According to HSE06, ordered Cd0.75Zn0.25S0.5Te0.5 (R3m, rhombohedral) (+1% equibiaxial strain in (0001)) has a calculated bandgap of 1.00 eV. At the BEEF-vdW level, TaIr (Pnma, orthorhombic) shows a calculated bandgap of 0.00 eV. According to LDA, AlSBr (R3m, rhombohedral) has a calculated bandgap of 2.25 eV. At the LDA level, Y2ScInN4 (Pmm2) shows a calculated bandgap of 0.71 eV. According to HSE06+D3, CuGaSe2 (Ibam, orthorhombic) has a calculated bandgap of 2.07 eV. Experimentally, CuGaSe2 (I-42d) has a band gap of 1.68 eV (bulk). According to HSE06@PBE, Ba2BiTaO6 (Pmm2, orthorhombic) has a calculated bandgap of 2.98 eV. Experiment gives Ba2BiTaO6 (R-3) a band gap of 3.2 eV (film, 40 nm, optical absorption). At the evGW0@r²SCAN level, SnCdSe2 (P3m1, trigonal) (fixed PbCdSe2 cell) shows a calculated bandgap of 1.11 eV. At the r2SCAN level, MnPb4 (Fmmm, orthorhombic) (+2% biaxial strain in (001), no Poisson relaxation) (remark: not the ground state) shows a calculated bandgap of 0.00 eV.